First-principles data

[PET-MAD-S 1.6 (machine-learned potential)] tetragonal Cs2PbF2Cl2 in #139: elastic tensor component C44 = 5.92 GPa, νH = 0.291, aggregate compressional wave velocity VP = 2.947 km/s, shear sound speed (polycrystalline) = 1.601 km/s, Debye temperature from elastic constants = 171.8 K
[DFT-PBEsol] Pd2Sn in P-62m, (10-10) surface, 19.2 Å film: surface energy σ = 1.47 J/m2
[DFT (LDA)] monoclinic Y2Hf2N3(001) surface in #12, 10.9 Å thick (remark: doubtful: it includes the strain energy of another functional's geometry): surface energy σ = 2.14 J/m2
[r2SCAN+D3(BJ)] YSc5AlN7 in Cm, O substituting for N (site 2 of 7), 1 in 14: calculated largest energy gap near the Fermi level = 0.683 eV, calculated E_LUMO − E_HOMO = 0.000 eV
[DFT-r2SCAN] orthorhombic InAl4P2As3 in #44, Sn substituting for Al (Sn_Al) (site 1 of 4), 1 out of 12: substitutional energy = 2.24 eV
[SCAN] rhombohedral MgCN2(11-20) surface in #166, 4.9 Å thick: E_vac − E_CBM = 1.73 eV
[DFT-PBEsol] Mg3SeTe2 in Cc: incompressibility = 40 GPa
[DFT-PBEsol] Sr2MgPd3Ge4 in C222: density of states N(E) averaged over approximately EF ± 0.4 eV = 0.480 states/eV per atom
[DFT-HSE06] orthorhombic ScIn3GaN5 in #44, Ge substituting for In (Ge_In) (site 1 of 3), 1 out of 15 (remark: doubtful: it includes the strain energy of another functional's geometry): substitutional energy = -0.22 eV
[rev-vdW-DF2] monoclinic Hf2TiSe4Te2 in #12, Sb substituting for Hf (Sb_Hf), 1 out of 6: density of states N(E) averaged over approximately EF ± 0.4 eV = 0.308 states/eV per atom
[DFT (LDA)] cubic BP: average volume per atom = 11.3 Å³ per atom; vs experiment: volume 11.68 Å³/atom (diffraction)
[DFT-r2SCAN] tetragonal TiAl(001) surface in #141, 13.1 Å thick: calculated E_gap = 0.00 eV; vs experiment: bulk TiAl (phase not stated): band gap 0 eV (metallic, no gap)